[r²SCAN+rVV10] Ca2CdAs2 (calcium cadmium arsenide) in Cmc21, #36: mean atomic volume = 25.1 Å³ per atom; vs measured: volume = 25.44 Å³/atom (296 K, diffraction)
[DFT-r2SCAN] KCo2Se2 in I4/mmm: mean atomic volume = 20.9 Å³ per atom